compound & space group & system & method & remark & result & experiment \\
\hline
YbSc$_2$ZrS$_6$ & C2/m & - & r2SCAN+rVV10 & the magnetic order is undecided & maximum local magnetic moment 0.16 Bohr magnetons; magnetization 0.00 T; magnitude of the spin polarization at the Fermi level 52 %; energetic preference for ferromagnetism over the lowest-lying alternative ordering 1 meV per magnetic atom & - \\
(100) C15b HfNi$_5$ surface & - & - & r2SCAN & - & E$_{vac}$ − E$_F$ 4.72 eV & - \\
Li$_4$Zn$_3$S$_5$ & I$\bar{4}$m2 & - & HSE06 & - & calculated band gap 3.44 eV & - \\
(101) NiCu$_{11}$Ge$_3$Sb surface & P2$_1$/m & spin polarisation off & r2SCAN & - & surface formation energy 0.99 J m⁻² & - \\
BiCo$_3$C$_9$O$_9$ & P6$_3$mc & - & r2SCAN+rVV10 & - & shear modulus 3 GPa; Young's modulus (Y) 7 GPa & - \\
KCuThS$_3$ & Cmcm & - & HSE06 & - & calculated E$_g$^dir 3.03 eV; calculated E$_g$ (with SOC) 2.98 eV & optical gap = 2.95 eV (at an unstated temperature, by optical spectroscopy), band gap = 2.95 eV (optical measurement) \\
hexagonal La2O3 & P-3m1 & - & r2SCAN & - & calculated E$_g$^dir 4.35 eV & La2O3 (C-form, Ia-3): optical gap = 5.6 eV (film, onset of strong absorption, UV absorption edge) \\
PdAu$_9$Ta$_{12}$N$_{10}$ & Pm & - & r2SCAN & - & net magnetization 0.00 Bohr magnetons per atom & - \\
ilmenite-type CaSnO$_3$ & - & - & HSE06 & - & calculated band gap 4.85 eV & band gap = 4.4 eV (powder, optical absorption) \\
BiSn$_5$Se$_6$ & P2$_1$/m & - & rev-vdW-DF2 & - & net magnetization 0.00 Bohr magnetons per atom & - \\
(101) Pt$_2$NiAl surface & P4/mmm & - & r2SCAN+rVV10 & - & E$_{vac}$ − E$_F$ 4.73 eV & - \\
Cu$_2$MgGeO$_4$ & P2/c & - & r2SCAN & - & bulk elastic modulus 151 GPa & - \\
KLiBaGeO$_4$ & I$\bar{4}$ & - & HSE06 & - & net magnetization 0.00 Bohr magnetons per atom & - \\
NiPd$_2$AlSi$_2$ & Pnma & - & r2SCAN & - & bulk elastic modulus 160 GPa & - \\
Sr$_3$TeSe$_2$ & Immm & - & HSE06 & - & calculated band gap 2.67 eV & - \\
AgCuI$_2$ & I$\bar{4}$2d & - & HSE06+D3 & - & atomic volume 29.9 Å³ per atom & - \\